RbZrFeAs2 (space group #119), without spin polarization; PBEsol; a: 3.972 angstrom; cell length c: 14.87 angstrom; mass per unit volume: 5.415 g/cm³; average nearest-neighbor distance ⟨d_NN⟩: 2.755 angstrom
SnSi3 (space group R3m); PBEsol; mass per unit volume: 3.613 g/cm³; average nearest-neighbor distance ⟨d_NN⟩: 2.411 angstrom; a: 4.034 angstrom; cell length c: 19.86 angstrom; ⟨d_NN⟩ (Sn site, 4-fold coordination): 2.543 angstrom
GeHgSTe (space group #123); PBE; volume per atom: 25.1 Å^3/atom
cubic PbTiO3 (space group #221); PBE (remark: doubtful: it includes the strain energy of another functional's geometry); heat of formation: -2.24 eV/atom; vs experimental value: PbTiO3 (tetragonal, P4mm): formation enthalpy = -1145.2 kJ/mol (298 K)
LiMnF3 (space group #182); PBE+U; net magnetic moment μ: 0.00 μB per atom
cubic CsPbF3 (space group #221), (001) in-plane biaxial strain of +0.75%; PBEsol; volume per atom: 22.4 Å^3/atom; vs experimental value: unstrained CsPbF3 (Pm-3m): volume = 21.77 Å³/atom (diffraction)
8H-ZnS (space group P63mc), -0.8% biaxial strain in the (0001) plane; PBE; volume per atom: 20.0 Å^3/atom; vs experimental value: unstrained ZnS (8-layer polytype, P63mc): volume = 19.71 Å³/atom (diffraction)
Ca2In2O5 (space group Pmm2); r2SCAN; heat of formation: -2.30 eV/atom
In2PAs (space group #115); PBE; lowest Γ-point phonon frequency excluding acoustic modes (imaginary reported as negative): 58.03 1/cm
TiWO5 (space group #31), (001) in-plane biaxial strain of -1%; HSEsol; calculated VBM–CBM gap: 2.21 eV
rock-salt RbBr (space group Fm-3m); PBE; volume per atom: 43.3 Å^3/atom; vs experimental value: volume = 40.65 Å³/atom (diffraction)
Pb3ZrTi2O9 (space group #25), (001) in-plane biaxial strain of -1%; PBEsol; energy difference ΔE with respect to the unstrained lattice: 1.278 meV atom⁻¹; average in-plane stress (σ_xx + σ_yy)/2 (tensile > 0): -1.418 GPa
Mg2Cd2Se3Te (space group #156), (0001) in-plane biaxial strain of +3.6%; PBE0; calculated VBM–CBM gap: 2.52 eV
HfNb3O8 (space group #71), (001) in-plane biaxial strain of -2%; MACE-MPA-0 (machine-learned potential); volume per atom: 12.1 Å^3/atom
GeScSbSe4 (space group I-4m2), +1.2% uniaxial strain along [001]; r2SCAN; energy difference ΔE with respect to the unstrained lattice: 1.289 meV atom⁻¹; σ (uniaxial, tension positive): 1.353 GPa
LiAgBi2O6 (space group R32); MACE-MPA-0 (machine-learned potential); elastic stiffness constant C44: 43.65 GPa; Poisson's ratio (Hill): 0.341; longitudinal sound velocity v_l (polycrystalline): 4.235 km s⁻¹; polycrystalline transverse sound velocity: 2.080 km s⁻¹; Debye temperature from elastic constants: 291.3 K
SiGe (space group R-3m), +1.5% biaxial strain in the (0001) plane, other dimensions held; PW91; energy difference ΔE with respect to the unstrained lattice: 5.692 meV atom⁻¹; average in-plane stress (σ_xx + σ_yy)/2 (tensile > 0): 2.694 GPa
W3MoSe8 (space group #44), under uniaxial strain of +3% in the [001] direction, other dimensions fixed; rVV10; average nearest-neighbor distance ⟨d_NN⟩: 2.577 angstrom; minimum first-shell coordination distance d_min of W: 2.577 angstrom; distance from W to its farthest first-shell neighbor: 2.599 angstrom
Pb2ZrTiO6 (space group #99); LDA+U (remark: doubtful: it relaxed to a cell whose proportions differ from the given one's by over 8%); volume per atom: 13.1 Å^3/atom
MoP (space group #194), wurtzite starting geometry; PBEsol; heat of formation: -0.09 eV/atom
ScGaO3 (space group R-3); LDA (remark: doubtful); effective mass of electrons: 1.35 m0
antiperovskite Fe3GaC, ↑↓↑↓ spin stacking of (111) planes; r2SCAN; near-Fermi-level density of states (DOS, window half-width ≈ 0.4 eV): 0.502 states/eV per atom; largest single-site spin moment (m_max): 2.288 μ_B; total energy with respect to the ferromagnetically initialised solution: -117.9 meV per Fe atom
Pd2GeIn (space group #21), at 7.5 GPa; PET-MAD-S 1.6 (machine-learned potential); volume per atom: 16.3 Å^3/atom
ScTiC2 (space group #166); PBEsol; near-Fermi-level density of states (DOS, window half-width ≈ 0.2 eV): 0.432 states/eV per atom; mean Fermi velocity ⟨v_F⟩: 5.630 10⁵ m/s